Simulation summary

formula; space group; system; method; remark; result; lab value
SnSi3O8; Immm; -; HSE; -; "theoretical largest gap near EF 5.714 eV; theoretical HOMO-LUMO gap 5.714 eV"; -
rhombohedral LiNbO3; R3c; -; HSE; -; "theoretical largest gap near EF 4.905 eV; theoretical HOMO-LUMO gap 4.905 eV"; optical gap 3.9 eV (single crystal, 298 K, approximate, absorption edge near 320 nm, undoped, unreduced)
Ge2Si3O10; C2; -; DFT-LDA; -; "theoretical largest gap near EF 4.513 eV; theoretical HOMO-LUMO gap 4.513 eV"; -
ZnCdC2O6; R-3; -; r²SCAN; -; "theoretical largest gap near EF 3.651 eV; theoretical HOMO-LUMO gap 3.651 eV"; -
Mg3Zn5O8; Amm2; neutral missing Zn atom (site 1 of 3), 32-atom supercell; DFT-LDA; -; "theoretical largest gap near EF 1.658 eV; theoretical HOMO-LUMO gap 0.000 eV"; -
Sn2GeSiO8; Cmmm; -; HSEsol; -; "theoretical largest gap near EF 3.201 eV; theoretical HOMO-LUMO gap 3.201 eV"; -
GaAlN2; P3m1; Zn substitutional on Ga, 1 out of 9; RPBE; doubtful: the moment doesn't fit the electron count, so bands are partly filled on this k-mesh; "theoretical largest gap near EF 2.642 eV; theoretical HOMO-LUMO gap 0.000 eV"; -
AlIn3N4; P-43m; -; HSEsol; -; "theoretical largest gap near EF 1.507 eV; theoretical HOMO-LUMO gap 1.507 eV"; -
GaAlB4N6; Cm; Zn substitutional on Al, 1 out of 6; HSE; -; "theoretical largest gap near EF 4.678 eV; theoretical HOMO-LUMO gap 0.216 eV; total spin magnetic moment of the cell 1 μB; max. atomic spin moment ms 0.169 μB"; -
In2Ga2Se3Te; P3m1; neutral antisite In on the Ga sublattice (next to 1 In and 3 Se), 32-atom supercell; r2SCAN0; -; "theoretical largest gap near EF 1.891 eV; theoretical HOMO-LUMO gap 1.891 eV"; -
SnGe2SiO8; P2; neutral missing Ge atom (site 2 of 2), 24-atom supercell; DFT-LDA; -; "theoretical largest gap near EF 1.855 eV; theoretical HOMO-LUMO gap 0.000 eV"; -
WMoS4; P-6m2; -; HSE; -; "theoretical largest gap near EF 1.398 eV; theoretical HOMO-LUMO gap 1.398 eV"; WMoS4 (alloy, P63/mmc): band gap 1.4 eV (photoluminescence at ambient conditions)